Simulation summary

According to GGA-PBEsol, TiSi [Cmmm] has a volume per atom of 14 Å³/atom.

According to PET-MAD-S 1.6 (machine-learned potential), fluorite-type CoSi$_{2}$ [Fm-3m] ((110) in-plane biaxial strain of -1.5%) (remark: without LO-TO splitting) has a highest optical phonon frequency at Γ of 338 cm^-1.

According to AM05, wurtzite CdTe [P6$_{3}$mc] has a calculated E$_{g}$ (direct) of 0.721 eV. Measurements on CdTe (P63mc) find a band gap of 1.47 eV (film, UV-Vis absorption).

According to CHGNet 0.3.0 (machine-learned potential), SrCo$_{2}$O$_{3}$ [Cmmm] ((010) in-plane biaxial strain of -0.8%) (remark: doubtful: it relaxed to a cell whose proportions differ from the given one's by over 8%) has a volume per atom of 14 Å³/atom.

At the GGA-PBEsol level, WMoO$_{6}$ [P4/nmm] ((110) in-plane biaxial strain of +1%) shows a lattice parameter a of 5.310 Å, a c-axis lattice parameter of 8.058 Å, a mass density of 5.493 g/cm3, a mean nearest-neighbour distance of 1.806 Å, a shortest W–neighbor distance in the first coordination shell of 1.736 Å and a maximum first-shell W–neighbour separation r$_{max}$ of 1.910 Å.

At the MACE-MPA-0 (machine-learned potential) level, Nb2NO [R-3m] (remark: doubtful: it relaxed to a cell whose proportions differ from the given one's by over 8%) shows a ΔE$_{f}$ of -1.3 eV per atom.

At the GGA-PBEsol level, Ti$_{8}$Al$_{4}$CN$_{3}$ [P2/m] shows a calculated energy gap of 0.0 eV.

According to SevenNet-l3i5 (machine-learned potential), MgZn3GeO6 [R3m] has a volume per atom of 12 Å³/atom.

According to MACE-MPA-0 (machine-learned potential), Cu3PTe4 [I-42m] (-1% biaxial strain in the (100) plane) has an energy difference ΔE with respect to the unstrained lattice of 0.902 meV/atom and an average in-plane stress (tensile positive) of -0.556 GPa.

According to GGA-PBEsol, AgAuSn [I4mm] has an average DOS within approximately ±0.2 eV of the Fermi level of 0.269 states/eV per atom.

At the GGA-PBE level, B20 RuGe shows a volume per atom of 15 Å³/atom.

At the HSE level, BiRuLa$_{2}$O$_{6}$ [R3] (at 7.5 GPa) shows a calculated energy gap of 0.0 eV.

According to PET-OMAD-S (machine-learned potential), Ir2GeSi [Pmn21] (-2% uniaxial strain along [100]) has an energy difference ΔE with respect to the unstrained lattice of 0.452 meV/atom and a stress along the uniaxial loading direction (positive for tension) of -0.241 GPa.

At the HSE06@PBE level, SiO2 [Ima2] (+0.8% biaxial strain in the (001) plane) shows a calculated E$_{g}$ (direct) of 7.610 eV. In experiments on unstrained SiO2 (P42/mnm), the optical gap is 8.75 eV (single crystal, 290 K, optical absorption threshold).

According to SevenNet-0 (machine-learned potential), AgHF$_{2}$ [R-3m] has a volume per atom of 14 Å³/atom.

According to GGA-PBE, Y$_{3}$LuO$_{6}$ [Cm] has a calculated E$_{g}$ (direct) of 4.315 eV.